Li2Ta2SeS3 (P3m1), -1.5% uniaxial strain along [1-100] by optB88-vdW → theoretical band gap E_g 0.71 eV
Ag1 Cu1 Pt1 (P3m1) by rMS-RPBEl → theoretical band gap E_g 0.00 eV
C4 Mo1 Nb2 Ta1 (Pmmm) by r²SCAN → theoretical band gap E_g 0.00 eV
I1 K1 O6 Sr2 (R3̄), -0.75% biaxial strain in the (11-20) plane by GGA-PBEsol → theoretical band gap E_g 2.81 eV
LiVTe2 (P63/mmc) by PBEsol+DMFT → theoretical band gap E_g 0.20 eV
Ba1 Se1 Sn1 Te1 (Pmm2) by LAK → theoretical band gap E_g 0.63 eV
ordered Hf₂Ga₀.₅Al₀.₅N (P6̄m2) by r2SCAN+SOC → theoretical band gap E_g 0.00 eV
In2 Pb1 Rb2 Sn1 (P4mm), +1.8% shear strain between [001] and [110] by HSE → theoretical band gap E_g 0.00 eV
BeO (P42/mnm), +2.4% biaxial strain in the (001) plane by LMBJ → theoretical band gap E_g 9.18 eV [lab value: unstrained BeO (wurtzite, P63mc): band gap 10.6 eV]
Li1 Na1 Se1 (P4/nmm) by DD-r2SCANH → theoretical band gap E_g 4.36 eV
C3 Si2 Ti1 (P3m1), at 5 GPa by evGW0@r2SCAN → theoretical band gap E_g 1.79 eV
ordered Cs₀.₂₅Rb₀.₂₅K₀.₅CdAs (C2/m), +2.4% uniaxial strain along [001] by HSE → theoretical band gap E_g 0.38 eV
GeSi5 (I-4m2) by B1WC → theoretical band gap E_g 1.20 eV
C4 Fe1 La2 Mo3 (C222) by LDA → theoretical band gap E_g 0.00 eV
Sr2Cr3As2O2 (I-4m2), -2% biaxial strain in the (001) plane by HSE → theoretical band gap E_g 0.00 eV
Mg1 S2 Se1 Zn2 (I4̄m2), +0.75% shear strain between [110] and [001] by HSE → theoretical band gap E_g 3.16 eV
Na4AuI2Cl (P2/m) by HISS → theoretical band gap E_g 2.91 eV
Mg5 O6 Zn1 (P4̄m2), at 6 GPa by PBEsol+D3(BJ) → theoretical band gap E_g 2.53 eV
Mg2 N2 Zn1 (I4/mmm) by HISS+SOC → theoretical band gap E_g 1.72 eV
Ba2 Br1 In1 O3 (P4/nmm), -1% biaxial strain in the (001) plane by GGA-PBEsol → theoretical band gap E_g 2.05 eV
Ga1 N3 Sc2 (C2/c) by LAK → theoretical band gap E_g 1.59 eV
Zn4TeS3 (P63mc) by GW (G0W0 from PBE) → theoretical band gap E_g 2.66 eV
Pd1 Pt1 Sb2 (P3̄m1) by PBEsol+DMFT → theoretical band gap E_g 0.00 eV
cubic cadmium peroxide (Pa3̄), -3.6% biaxial strain in the (110) plane, other dimensions held by r2SCANh+SOC → theoretical band gap E_g 3.00 eV
In3AlS6 (Cm), +1.2% shear strain between [100] and [010] by HSE06+D3(BJ) (remark: doubtful: the cells may differ in a second way, such as a distortion that only some of them made, so their differences needn't come from the stated change) → theoretical band gap E_g 1.52 eV
C2 In1 K1 O6 (R3̄), -0.8% biaxial strain in the (0001) plane by GW (G0W0 from HSE06) → theoretical band gap E_g 7.06 eV
Zr3Ge2Sn (P3m1) by mBEEF → theoretical band gap E_g 0.00 eV
C3 Ti1 Zr2 (I4/mmm) by HSE → theoretical band gap E_g 0.00 eV
ordered PbTi₀.₅Zr₀.₅O₃ (P4mm) by TPSSh → theoretical band gap E_g 2.55 eV
In1 Pd3 (Pm3̄m), -0.75% biaxial strain in the (111) plane by HSE → theoretical band gap E_g 0.00 eV
MoAs2 (C2/m), +1.6% biaxial strain in the (001) plane, other dimensions held by r2SCAN+SOC → theoretical band gap E_g 0.00 eV [lab value: unstrained MoAs2 (C2/m): band gap 0 eV (a metal, no gap)]
ordered PbSnS₁.₅Se₀.₅ (R3̄m), -4.5% uniaxial strain along [0001], other dimensions held by HSE → theoretical band gap E_g 0.00 eV